* Bi₂Sm (Cmcm): the Hubbard-I limit (on PBEsol, with multiplets scaled to measurement) height of the empty 4f level above the Fermi level 0.40 eV, valence of the lanthanide in the Hubbard-I limit 3